Computed values

Crystal & Space group & Case & measured & Functional & Result \\
\hline
cubic Sn2Ir & Fm-3m & under biaxial strain of -1.5% in the (110) plane & - & DFT (PBEsol) & D(E) averaged from about 0.2 eV below to about 0.2 eV above EF 0.418 states/eV per atom; average band velocity magnitude at EF 7.546 10⁵ m/s; energy difference ΔE with respect to the unstrained lattice 4.729 meV/atom; average in-plane stress (σxx + σyy)/2 (tensile > 0) -2.496 GPa \\
tetragonal SnZrBa2O6 & P4/mmm & - & - & SCAN & bulk modulus B 167 GPa \\
L10 NiPt & P4/mmm & - & Ni0.5Pt0.5 (alloy, Fm-3m): saturation moment per atom 0.22 μB (average moment per atom) & DFT (PBEsol) & magnetic moment 0.48 μB/atom \\
tetragonal Al5Cu3NiRh & P4mm & under biaxial strain of +1% in the (100) plane & - & WC & D(E) averaged from about 0.2 eV below to about 0.2 eV above EF 0.311 states/eV per atom \\